Computed values

compound & space group & case & functional & remark & result & experiment \\
\hline
NiCu$_6$ & - & (001) surface slab, about 8 Å thick ({311} on the underlying cubic axes), with Ag for the outermost Cu & PBEsol & - & work function 4.49 eV & - \\
SiC & I-4m2 & neutral Si vacancy, under +1% of biaxial strain in the (001) plane, 32-atom cell & HSE06+D3(BJ) & doubtful & calculated largest gap near E$_F$ 0.918 eV & undoped SiC (4H, P63mc): band gap 3.2 eV (indirect) \\
(100) monoclinic In$_2$GaAl$_3$As$_6$ surface & C2/m & 13.6 Å film & vdW-DF & doubtful: it includes the strain energy of another functional's geometry & surface energy γ 0.42 J m-2 & - \\
rhombohedral InScGa$_2$O$_6$ & R3 & - & LDA & - & m$_e$* 0.30 mₑ & - \\
Nb2AsP & Imm2 & (010) surface, 5.1 Å film & PBE & - & D(E) averaged from about 0.2 eV below to about 0.2 eV above E$_F$ 0.930 states/eV per atom & - \\
GaAlSb2 & R3m & Ti substituting for Al, 1 in 7 & PBE+U & - & total magnetic moment per cell 1.001 μB; maximum spin magnetic moment on a single atom 0.818 μB & - \\
cubic perovskite KTaO$_3$ & - & potassium-site barium, 25% Ba & RPBE & doubtful & total magnetic moment per cell 0.499 μB; maximum spin magnetic moment on a single atom 0.104 μB & - \\
(001) monoclinic GeSi$_2$ surface & C2/m & 3.8 Å film, hydrogen-capped & PBE & - & ionization potential 4.98 eV & - \\
orthorhombic KBiPb & Imma & - & LAK & doubtful: the k-mesh, or the interpolation on it, may be too coarse & D(E) averaged from about 0.4 eV below to about 0.4 eV above E$_F$ 0.362 states/eV per atom & - \\
(001) alpha-PbO2-type SnO$_2$ surface & - & 13.1 Å film & r2SCAN & - & mean nearest-neighbor separation 2.024 Å; vertical distance between the film's topmost and bottommost nuclei 12.34 Å; minimum atomic pair distance r$_{min}$ 1.973 Å & - \\
vacancy-ordered double perovskite Cs$_2$PtI$_6$ & - & neutral cesium vacancy, 36-atom cell, from the pure elements & PBEsol & - & E$_f$ 4.11 eV & - \\
HfNI & - & neutral hafnium vacancy in a sheet, under -2% of biaxial strain in its plane, 24-atom cell & PBEsol & doubtful: the moment doesn't fit the electron count, so bands are partly filled on this k-mesh & total magnetic moment per cell 1.625 μB; maximum spin magnetic moment on a single atom 0.297 μB & - \\
SnSi2Ge3 & Cm & Sb substituting for Ge (site 6 of 6), 1 in 18 & PBE & doubtful: it includes the strain energy of another functional's geometry & energy of substitution 0.90 eV & - \\
MgSiTe3 & R3m, no. 160 & ultrathin sheet, 2-layer stack & LDA & - & D(E) averaged from about 0.2 eV below to about 0.2 eV above E$_F$ 0.446 states/eV per atom & - \\
hexagonal TaNbVC$_3$ & P$\bar{6}$ & - & PBEsol & - & D(E) averaged from about 0.4 eV below to about 0.4 eV above E$_F$ 0.507 states/eV per atom & - \\
Co & - & (111) surface slab, about 10 Å thick, with Fe for the outermost Co & vdW-DF & - & net magnetization 1.92 Bohr magnetons per atom & - \\
(010) monoclinic ordered Sb$_2$Se$_{1.5}$Te$_{1.5}$ surface & C2/m & 4.2 Å film & PBEsol & - & calculated energy gap 1.35 eV & bulk Sb2Se1.5Te1.5 (alloy): optical gap 0.09 eV (optical properties) \\
TiPBr & - & neutral phosphorus on the titanium site in a sheet, 36-atom cell & PBEsol & doubtful & work function 4.59 eV & - \\
Ge2SSe & P21/m & sheet, 2 layers & LDA & - & cleaving energy 0.57 J m-2 & - \\
orthorhombic NbW$_2$MoSe$_8$ & Pmm2 & neutral interstitial niobium, 24-atom cell & PBEsol & doubtful & D(E) averaged from about 0.4 eV below to about 0.4 eV above E$_F$ 0.426 states/eV per atom & - \\
Zn4SSeTe2 & Pmm2 & - & MACE-MPA-0 (machine-learned potential) & - & V/N 25.8 Å³ per atom & - \\
hexagonal Pt$_2$Si$_3$ & P6$_3$/mmc & neutral silicon vacancy (6-fold site), 40-atom cell, Pt-rich & MACE-MPA-0 (machine-learned potential) & - & E$_f$ -0.07 eV & - \\
GeSi3O8 & P2/m & neutral Si-on-Ge antisite, 48-atom cell, from the pure elements & PBEsol & - & E$_f$ -3.24 eV & - \\
rhombohedral Bi$_2$Se$_3$ & R$\bar{3}$m & two-dimensional (2D) nanosheet, 3 layers & r2SCAN+D3(BJ) & - & calculated E$_g$ (direct) 0.596 eV & Bi2Se3 (tetradymite-type, 2 quintuple layers, R-3m): optical gap 0.8 eV (few layers, film, 2 layers, optical absorption) \\
monoclinic Fe$_2$CoNi & Cm & - & PBE & - & net magnetization 1.86 Bohr magnetons per atom & - \\
rhombohedral GaS & R$\bar{3}$m & - & HSE06@PBE & - & calculated E$_g$ (direct) 2.239 eV & GaS (3-layer polytype, R-3m): band gap 2.55 eV (film, room-temperature photoluminescence) \\
orthorhombic Au$_4$PbSiP$_2$Sb$_2$ & Amm2 & - & PBE & doubtful: it includes the strain energy of another functional's geometry & ΔH$_{mix}$ relative to Au$_2$PbPSb (Amm2) and Au$_2$SiPSb (Amm2) 35.81 meV/atom & - \\
rock-salt LaTe & Fm$\bar{3}$m & - & MS2 & doubtful: it includes the strain energy of another functional's geometry & formation energy per atom -1.68 eV atom⁻¹ & formation enthalpy -279.2 kJ/mol (298 K, Knudsen effusion mass spectrometry) \\
(110) CsCl-type LiPb surface & - & 12.6 Å film & PBE & - & mean nearest-neighbor separation 3.056 Å; vertical distance between the film's topmost and bottommost nuclei 10.11 Å; minimum atomic pair distance r$_{min}$ 3.035 Å & - \\
trigonal NbReSi & P31m & silicon-site antimony (6-fold site), 1 in 9 & r2SCAN+SOC & doubtful: it includes the strain energy of another functional's geometry & energy of substitution 2.89 eV & - \\
Ta2NbC3 & P-3m1 & - & PBE & - & D(E) averaged from about 0.4 eV below to about 0.4 eV above E$_F$ 0.319 states/eV per atom & - \\
InS & R3m & neutral In vacancy (site 2 of 2), 28-atom cell, S-rich & PET-OMat-S+D3(BJ) (machine-learned potential) & - & E$_f$ 1.19 eV & - \\